Calculations on HfZr2NbO8 [I4/mmm] with PBEsol (remark: doubtful: a missing or small moment may come from starting with too little spin, or none) yield a density of states N(E) averaged over approximately E_F ± 0.4 eV of 0.387 states/eV per atom. Calculations on W3MoS8 [Imm2] with HSEsol yield a theoretical smallest direct gap of 2.071 eV. Measurements on Mo0.25W0.75S2 (alloy, P63/mmc) find an optical gap of 1.9 eV (1 layer, reflectance contrast at room temperature). Calculations on Mn2Zr2CGe2 [I4/mmm] with PBEsol yield a bulk elastic modulus of 178 GPa. With r2SCAN+D3(BJ), we obtain for CO [Pnma] a theoretical E_gap of 5.94 eV. With PET-OMAD-S (machine-learned potential), we obtain for GeSnSTe [P2/m] a bulk elastic modulus of 57 GPa. Calculations on Ca3MgW4O16 [C2] with DD-PBE0 yield a theoretical smallest direct gap of 5.566 eV. With PBEsol, we obtain for NaGaHfTe4 [Cm] a density of states N(E) averaged over approximately E_F ± 0.2 eV of 0.190 states/eV per atom. With LDA, we obtain for Al2SnI6 [R3] (on the lattice of Ga2SnI6) a theoretical E_gap of 1.97 eV. With LDA, we obtain for WSi2 [Pnma] (-0.8% biaxial strain in the (001) plane) a density of states N(E) averaged over approximately E_F ± 0.4 eV of 0.105 states/eV per atom, a strain energy per atom of 2.694 meV per atom and an average in-plane normal stress (+ tensile, − compressive) of -3.878 GPa. Calculations on PtAg15 [P-6m2] with PET-OMAD-S (machine-learned potential) yield a V/N of 16.5 Å^3/atom. With PBEsol, we obtain for WCu3Al2 [P63/mmc] a lowest zone-center optical phonon frequency (negative if imaginary) of 51.23 cm-1. With HSE06, we obtain for Bi2SbS2 [C2/m] a theoretical smallest direct gap of 0.786 eV.